Calculated properties

Within rev-vdW-DF2, ordered Sn0.5Ge0.5S0.25Se0.25Te0.5 (Pm) (2 + 2 superlattice) is found to have a density of 5.670 g/cm³, a mean distance to the nearest neighbour of 2.711 Å, a lattice constant a of 4.627 Å, a lattice constant b of 4.129 Å, a lattice constant c of 11.48 Å and a β of the conventional cell of 90.25 °. MnAlSi (P4/nmm) was studied in GGA-PBEsol, where its density equals 4.460 g/cm³, its mean distance to the nearest neighbour equals 2.428 Å, its lattice constant a equals 3.788 Å, its lattice constant c equals 5.708 Å and its mean distance from Si to its 9 nearest neighbours equals 2.539 Å. CaAlIn (P-4m2) (2 + 2 superlattice) was studied in r²SCAN, where its density equals 4.197 g/cm³, its mean distance to the nearest neighbour equals 3.009 Å, its lattice constant a equals 5.872 Å, its lattice constant c equals 8.348 Å, its mean distance from Al to its 6 nearest neighbours equals 2.881 Å and its mean distance from In to its 6 nearest neighbours equals 3.003 Å. rocksalt ZnS was studied in r²SCAN, where its density equals 4.985 g/cm³, its mean distance to the nearest neighbour equals 2.532 Å, its lattice constant a equals 5.063 Å and its mean distance from Zn to its 6 nearest neighbours equals 2.532 Å. Experimentally, ZnS (phase not stated) has a density of 4.09 g/cm³ (300 K). AlGaO3 (Cm) (1 + 1 superlattice) was studied in GGA-PBEsol, where its density equals 3.479 g/cm³, its mean distance to the nearest neighbour equals 1.753 Å, its lattice constant a equals 5.610 Å, its lattice constant b equals 9.831 Å, its lattice constant c equals 5.008 Å and its β of the conventional cell equals 90.17 °. Within GGA-PBEsol, ordered Al0.5In0.5GaNAs (Pmm2) (2 + 2 superlattice) is found to have a density of 5.513 g/cm³, a mean distance to the nearest neighbour of 2.144 Å, a lattice constant a of 3.584 Å, a lattice constant b of 3.689 Å, a lattice constant c of 20.92 Å and a mean distance from In to its 2 nearest neighbours of 2.186 Å. ordered Mg0.5Zn0.25Cd0.25Te (P-4m2) (1 + 1 superlattice) was studied in GGA-PBEsol, where its density equals 4.750 g/cm³, its mean distance to the nearest neighbour equals 2.737 Å, its lattice constant a equals 4.487 Å, its lattice constant c equals 12.79 Å, its mean distance from Cd to its 4 nearest neighbours equals 2.802 Å and its mean distance from Zn to its 4 nearest neighbours equals 2.667 Å. ordered BaSn0.5Ge0.5O3 (P4/mmm) (2 + 2 superlattice) was studied in GGA-PBEsol, where its density equals 7.095 g/cm³, its mean distance to the nearest neighbour equals 2.149 Å, its lattice constant a equals 4.051 Å, its lattice constant c equals 16.03 Å, its mean distance from Sn to its 6 nearest neighbours equals 2.054 Å and its mean distance from Ge to its 6 nearest neighbours equals 1.982 Å. Within GGA-PBEsol, OsAsP (P2/m) (1 + 1 superlattice) is found to have a density of 10.41 g/cm³, a mean distance to the nearest neighbour of 2.386 Å, a lattice constant a of 5.268 Å, a lattice constant b of 2.964 Å, a lattice constant c of 6.051 Å and a β of the conventional cell of 91.99 °. PdPtNi2Ge4 (Pm) (2 + 2 superlattice) was studied in GGA-PBE, where its density equals 9.671 g/cm³, its mean distance to the nearest neighbour equals 2.426 Å, its lattice constant a equals 6.084 Å, its lattice constant b equals 3.560 Å, its lattice constant c equals 11.25 Å and its β of the conventional cell equals 90.00 °. half-Heusler LaPtBi (F-43m) was studied in GGA-PBE, where its density equals 10.66 g/cm³, its mean distance to the nearest neighbour equals 3.017 Å, its lattice constant a equals 6.968 Å and its mean distance from La to its 4 nearest neighbours equals 3.017 Å. Experiment gives it a = 6.867 Å. Sc2TaNbRu4 (P4/nmm) (2 + 2 superlattice) was studied in GGA-PBEsol, where its density equals 10.26 g/cm³, its mean distance to the nearest neighbour equals 2.720 Å, its lattice constant a equals 4.445 Å, its lattice constant c equals 12.59 Å, its mean distance from Ta to its 8 nearest neighbours equals 2.721 Å and its mean distance from Nb to its 8 nearest neighbours equals 2.725 Å. Within GGA-PBE, LuZr (P-3m1) (2 + 2 superlattice) is found to have a density of 8.518 g/cm³, a mean distance to the nearest neighbour of 3.209 Å, a lattice constant a of 3.360 Å, a lattice constant c of 10.61 Å, a mean distance from Lu to its 12 nearest neighbours of 3.363 Å and a mean distance from Zr to its 12 nearest neighbours of 3.285 Å. Within GGA-PBEsol, Pb2HfZrO6 (P4mm) (1 + 1 superlattice) is found to have a density of 9.115 g/cm³, a mean distance to the nearest neighbour of 2.134 Å, a lattice constant a of 4.107 Å, a lattice constant c of 8.425 Å, a mean distance from Hf to its 6 nearest neighbours of 2.077 Å and a mean distance from Zr to its 6 nearest neighbours of 2.092 Å. Within GGA-PBE, ordered YTa0.5Nb0.5O4 (P1) (1 + 1 superlattice) is found to have a density of 6.608 g/cm³, a mean distance to the nearest neighbour of 2.032 Å, a lattice constant a of 5.210 Å, a lattice constant b of 5.215 Å, a lattice constant c of 5.416 Å and a mean distance from Nb to its 7 nearest neighbours of 2.083 Å. ordered Ba0.5Sr0.5TiO3 (P4/mmm) (1 + 1 superlattice) was studied in GGA-PBEsol, where its density equals 5.654 g/cm³, its mean distance to the nearest neighbour equals 2.121 Å, its lattice constant a equals 3.941 Å, its lattice constant c equals 7.877 Å, its mean distance from Ba to its 12 nearest neighbours equals 2.818 Å and its mean distance from Sr to its 12 nearest neighbours equals 2.755 Å. MgPtTlSi (P63mc) was studied in GGA-PBE, where its density equals 8.097 g/cm³, its mean distance to the nearest neighbour equals 2.689 Å, its lattice constant a equals 4.107 Å, its lattice constant c equals 12.69 Å and its mean distance from Tl to its 11 nearest neighbours equals 3.448 Å. ordered ZnTe0.5S0.5 (Cm) was studied in r²SCAN, where its density equals 5.055 g/cm³, its mean distance to the nearest neighbour equals 2.426 Å, its lattice constant a equals 15.08 Å, its lattice constant b equals 4.076 Å, its lattice constant c equals 7.011 Å and its β of the conventional cell equals 117.7 °. SrBaHfSnO6 (P4/mmm) (2 + 2 superlattice) was studied in LDA, where its density equals 7.589 g/cm³, its mean distance to the nearest neighbour equals 2.196 Å, its lattice constant a equals 4.080 Å, its lattice constant c equals 16.25 Å, its mean distance from Hf to its 6 nearest neighbours equals 2.040 Å and its mean distance from Sn to its 6 nearest neighbours equals 2.034 Å. La4BiSbO4 (P4/mmm) (1 + 1 superlattice) was studied in r²SCAN, where its density equals 6.759 g/cm³, its mean distance to the nearest neighbour equals 2.628 Å, its lattice constant a equals 4.062 Å, its lattice constant c equals 14.15 Å, its mean distance from Bi to its 20 nearest neighbours equals 3.966 Å and its mean distance from Sb to its 20 nearest neighbours equals 3.875 Å. Within GGA-PBEsol, NiRuSi4 (P4/mmm) (1 + 1 superlattice) is found to have a density of 5.425 g/cm³, a mean distance to the nearest neighbour of 2.354 Å, a lattice constant a of 3.844 Å, a lattice constant c of 5.636 Å, a mean distance from Ni to its 8 nearest neighbours of 2.339 Å and a mean distance from Ru to its 8 nearest neighbours of 2.429 Å. SiGe (Pbcm) (2 + 2 superlattice) was studied in GGA-PBEsol, where its density equals 3.904 g/cm³, its mean distance to the nearest neighbour equals 2.379 Å, its lattice constant a equals 7.840 Å, its lattice constant b equals 6.768 Å, its lattice constant c equals 6.459 Å and its mean distance from Ge to its 4 nearest neighbours equals 2.439 Å. LiSc (P4/mmm) (3 + 3 superlattice) was studied in r²SCAN, where its density equals 1.911 g/cm³, its mean distance to the nearest neighbour equals 3.070 Å, its lattice constant a equals 3.323 Å, its lattice constant c equals 12.26 Å, its mean distance from Li to its 12 nearest neighbours equals 3.123 Å and its mean distance from Sc to its 12 nearest neighbours equals 3.248 Å. Within PBE+D3(BJ), TaSnSe2S2 (Pm) (1 + 1 superlattice) is found to have a density of 6.242 g/cm³, a mean distance to the nearest neighbour of 2.532 Å, a lattice constant a of 5.815 Å, a lattice constant b of 3.588 Å, a lattice constant c of 6.654 Å and a β of the conventional cell of 91.25 °. Within GGA-PBE, PtAu (P4/nmm) (2 + 2 superlattice) is found to have a density of 19.45 g/cm³, a mean distance to the nearest neighbour of 2.822 Å, a lattice constant a of 2.853 Å, a lattice constant c of 8.226 Å, a mean distance from Pt to its 12 nearest neighbours of 2.844 Å and a mean distance from Au to its 12 nearest neighbours of 2.899 Å. Within GGA-PBEsol, ordered In0.5Al0.5N (Pmc21) is found to have a density of 5.527 g/cm³, a mean distance to the nearest neighbour of 1.958 Å, a lattice constant a of 3.295 Å, a lattice constant b of 5.760 Å, a lattice constant c of 5.376 Å and a mean distance from Al to its 4 nearest neighbours of 1.909 Å. Within GGA-PBEsol, ordered Cd0.5Mg0.5O (P-4m2) is found to have a density of 5.053 g/cm³, a mean distance to the nearest neighbour of 2.036 Å, a lattice constant a of 3.378 Å, a lattice constant c of 4.858 Å and a mean distance from Mg to its 4 nearest neighbours of 1.987 Å. ordered LiTa0.5Nb0.5O3 (R3) (1 + 1 superlattice) was studied in GGA-PBEsol, where its density equals 6.097 g/cm³, its mean distance to the nearest neighbour equals 1.925 Å, its lattice constant a equals 5.127 Å, its lattice constant c equals 13.77 Å, its mean distance from Ta to its 6 nearest neighbours equals 1.988 Å and its mean distance from Nb to its 6 nearest neighbours equals 1.992 Å. Within GGA-PBE, ordered Mg0.5Zn0.5S0.25Se0.5Te0.25 (P-421m) (2 + 2 superlattice) is found to have a density of 4.008 g/cm³, a mean distance to the nearest neighbour of 2.486 Å, a lattice constant a of 5.903 Å, a lattice constant c of 11.82 Å, a mean distance from Zn to its 4 nearest neighbours of 2.520 Å and a mean distance from Mg to its 4 nearest neighbours of 2.604 Å. Within GGA-PBEsol, ScGaIn2O6 (P-6m2) (1 + 1 superlattice) is found to have a density of 5.998 g/cm³, a mean distance to the nearest neighbour of 2.034 Å, a lattice constant a of 3.390 Å, a lattice constant c of 12.24 Å, a mean distance from Sc to its 5 nearest neighbours of 2.021 Å and a mean distance from Ga to its 5 nearest neighbours of 1.952 Å. LaYGe4 (P6/mmm) (2 + 2 superlattice) was studied in r²SCAN, where its density equals 6.265 g/cm³, its mean distance to the nearest neighbour equals 2.780 Å, its lattice constant a equals 4.395 Å, its lattice constant c equals 16.42 Å, its mean distance from La to its 12 nearest neighbours equals 3.326 Å and its mean distance from Y to its 12 nearest neighbours equals 3.203 Å. Within GGA-PBEsol, Li2Mg2BiAs (P21/m) (2 + 2 superlattice) is found to have a density of 4.821 g/cm³, a mean distance to the nearest neighbour of 2.714 Å, a lattice constant a of 7.064 Å, a lattice constant b of 4.037 Å, a lattice constant c of 8.369 Å and a β of the conventional cell of 90.72 °.